Calculated properties

Compound	Symmetry	Method	Theoretical band gap Eg [eV]	measured
NbTe₄I	P1̄	HSE06	0.68	-
SrZnGaP₂	R3̄m	HSE06	1.00	-
cubic palladium diselenide	-	r2SCAN+rVV10	0.00	PdSe2 (layered pentagonal, Pbca): band gap 0.5 eV (optical transmission and reflection)
BaCoIO₆	P312	r2SCAN	2.09	-
NaCu₂TaSe₄	P4̄2m	r2SCAN+rVV10	1.70	-
NaAlSi₃O₈	P4̄	HSE06	7.01	-
Li₄BN₂(N₃)	Cmmm	HSE06	3.42	-
YMgInTe3	R3m	PBE	0.69	-
CaPtN	P4₂/mmc	r2SCAN+rVV10	0.00	-
Ba2LuCuO4	P4/mmm	HSE06	3.19	-
CeThPt₂Sn₂	P4̄m2	HSE06	0.78	-
CsBaF₃	R3̄	r2SCAN	6.36	-
ScCN₂H(CN₂)	Cm	r2SCAN	2.88	-
BaMgMo₂O₈	P3̄m1	HSE06	5.71	-
MgSbSe₂I	C2/m	HSE06	1.97	-
NaLaSe₂	R3̄m	r2SCAN+rVV10	2.44	-